Within MACE-MPA-0 (machine-learned potential), monoclinic Ta<sub>2</sub>Mn in P2<sub>1</sub>/m is found to have an E<sub>form</sub> of 0.01 eV/atom.
rhombohedral Mg<sub>3</sub>BeS<sub>4</sub> in R-3m was studied in PBEsol, where its E<sub>form</sub> equals -1.23 eV/atom.
tetragonal NaCuC<sub>2</sub> in P4/mmm was studied in MACE-MPA-0 (machine-learned potential), where its E<sub>form</sub> equals 0.26 eV/atom.
δ-AuSn in P6<sub>3</sub>/mmc was studied in vdW-DF2, where its E<sub>form</sub> equals -0.06 eV/atom. Measurements on it find a formation enthalpy of -30.51 kJ/mol (273 K, liquid-metal solution calorimetry).
Within BEEF-vdW, orthorhombic Ti<sub>6</sub>Mn<sub>3</sub>TlIn<sub>2</sub> in Cmmm is found to have an E<sub>form</sub> of -0.15 eV/atom.
triclinic Ga<sub>4</sub>Se<sub>7</sub>S in P1 was studied in MS0 (remark: doubtful: it includes the strain energy of another functional's geometry), where its E<sub>form</sub> equals -0.43 eV/atom.
Within rSCAN, orthorhombic Al<sub>2</sub>In<sub>2</sub>P<sub>3</sub>Sb in Pmm2 (remark: doubtful: it includes the strain energy of another functional's geometry) is found to have an E<sub>form</sub> of -0.44 eV/atom.
AuBiOS in Cmme was studied in SCAN (remark: doubtful: it includes the strain energy of another functional's geometry), where its E<sub>form</sub> equals -0.66 eV/atom.
In2BNP2 in Cm was studied in rVV10 (remark: doubtful: it includes the strain energy of another functional's geometry), where its E<sub>form</sub> equals -0.05 eV/atom.
Within r²SCAN, PdCd2Ga in Fmmm is found to have an E<sub>form</sub> of -0.20 eV/atom.
hexagonal HfNiSn (hafnium nickel stannide) in P6<sub>3</sub>/mmc was studied in r²SCAN, where its E<sub>form</sub> equals -0.40 eV/atom.
Within r²SCAN, trigonal Ba<sub>2</sub>AgAu in P3m1 is found to have an E<sub>form</sub> of -0.34 eV/atom.
Within PBEsol, hexagonal ScPdGa in P-6m2 is found to have an E<sub>form</sub> of -0.84 eV/atom.
hexagonal In<sub>3</sub>VNi<sub>2</sub>Se<sub>6</sub> in P-62m was studied in r²SCAN, where its E<sub>form</sub> equals -0.27 eV/atom.
monoclinic Cs<sub>2</sub>Ga<sub>2</sub>BiAsO in Cm was studied in SevenNet-l3i5 (machine-learned potential), where its E<sub>form</sub> equals -0.69 eV/atom.
Within PBEsol, inverse Heusler Mn<sub>2</sub>NiSn (remark: not the ground state) is found to have an E<sub>form</sub> of 0.07 eV/atom.
Within PET-OMAD-S (machine-learned potential), tetragonal CsKRb<sub>2</sub>Li<sub>4</sub>Te<sub>4</sub> in I4mm is found to have an E<sub>form</sub> of -1.07 eV/atom.
AgLu2AsSe2 in I-4m2 was studied in MS0, where its E<sub>form</sub> equals -1.03 eV/atom.
Within PBEsol, Ba3Mn2S6 in I4/mmm is found to have an E<sub>form</sub> of -1.47 eV/atom.
orthorhombic Na<sub>2</sub>H<sub>4</sub>O<sub>2</sub>BrI in Pmm2 was studied in r²SCAN, where its E<sub>form</sub> equals -1.32 eV/atom.
tetragonal TiNbAl<sub>2</sub> in P4/mmm was studied in LAK, where its E<sub>form</sub> equals -0.46 eV/atom.
Within AM05, tetragonal SrZn<sub>4</sub>Si<sub>3</sub> in P4/mmm (remark: doubtful: it includes the strain energy of another functional's geometry) is found to have an E<sub>form</sub> of -0.18 eV/atom.
Within HSE06, TaRuIrAl in Pmmm is found to have an E<sub>form</sub> of -0.82 eV/atom.
Within AM05, orthorhombic ZrNbCN in Pmma (remark: doubtful: it includes the strain energy of another functional's geometry) is found to have an E<sub>form</sub> of -1.12 eV/atom.